Calculated properties

crystal & symmetry & case & method & remark & result & experiment \\
\hline
Sc3GaN4 & Pmmm & on the lattice of Sc3InN4 & r²SCAN0 & - & calculated band gap 2.66 eV & - \\
Ba2InNbO6 & P4/mmm & +1% biaxial strain in the (001) plane & GGA-PBEsol & - & E$_{strain}$ 2.802 meV atom⁻¹; mean in-plane stress σ$_∥$ (positive = tensile) 3.139 GPa & - \\
trigonal Sc$_2$GeSb$_2$Se$_7$ & P-3m1, trigonal & - & vdW-DF-C09 & - & m$_h$* (harmonic average over directions) 0.728 m_0 & - \\
orthorhombic VTiZr$_2$Si$_4$ & Pmmm, orthorhombic & at 5 GPa & GGA-PBE & - & lattice parameter a 3.665 Å; b 4.459 Å; length of lattice vector c 7.525 Å; density ρ 5.315 g/cm3; mean nearest-neighbor separation 2.576 Å; shortest center-to-vertex distance in the Ti coordination polyhedron 2.528 Å & - \\
cubic HfO$_2$ & - & - & GGA-PBEsol & - & m$_h$* (harmonic average over directions) 0.706 m_0 & - \\
orthorhombic Sn$_3$HfO$_8$ & Pmmm, orthorhombic & +1.5% biaxial strain in the (010) plane & PET-OMat-S (machine-learned potential) & - & mean atomic volume 13.0 Å^3/atom & - \\
tetragonal InRu$_2$Ti & P4/mmm, tetragonal & - & PET-MAD-S 1.6 (machine-learned potential) & - & lowest zone-center optical phonon frequency (negative if imaginary) 120.8 1/cm & - \\
D022 NbPd3 & I4/mmm & +2.4% biaxial strain in the (100) plane & GGA-PBE & - & calculated band gap 0.00 eV & - \\
Zr$_2$Lu$_2$O$_7$ pyrochlore & - & - & r²SCAN & doubtful & formation energy from the elements -3.71 eV/atom & - \\
tetragonal HfZrSr$_2$O$_6$ & P4/mbm, tetragonal & - & PW91 & - & CBM effective mass 0.68 m_0 & - \\
L12 SnPt$_3$ & Pm-3m, cubic & - & PET-OMat-S (machine-learned potential) & - & mean atomic volume 16.7 Å^3/atom & volume = 16.00 Å³/atom (diffraction) \\
CuPt-ordered InAlP2 & R3m & -1.5% biaxial strain in the (0001) plane & PBEsol+D3(BJ) & - & E$_{strain}$ 5.502 meV atom⁻¹; mean in-plane stress σ$_∥$ (positive = tensile) -2.568 GPa & - \\